DFT results

1. Ag$_2$GeS$_3$ (space group Cmc2$_1$), -3.6% uniaxial strain along [010]: PET-MAD-S 1.6 (machine-learned potential) average volume per atom 22.2 Å³/atom; vs experiment: unstrained Ag2GeS3 (Cmc21): volume 22.06 Å³/atom (diffraction)
2. PbPt$_2$Pu$_2$ (space group P4/mbm): PET-OMat-S (machine-learned potential) lowest zone-center optical phonon frequency (negative if imaginary) 49.19 1/cm
3. ordered PbHf$_{0.5}$Zr$_{0.5}$O$_3$ (space group Fm$\bar{3}$m): HISS calculated direct band gap 4.052 eV, directional harmonic mean hole mass ⟨1/m$_h$*⟩⁻¹ 0.476 m_e
4. Lu$_2$Ba$_3$O$_6$ (space group I4/mmm): PBEsol absorption edge at α = 10 μm⁻¹ 3.930 eV, R(589 nm) 14.51 %, n at 589 nm 2.231, k (589 nm) 0.000, n at 193 nm 2.392, k (193 nm) 1.169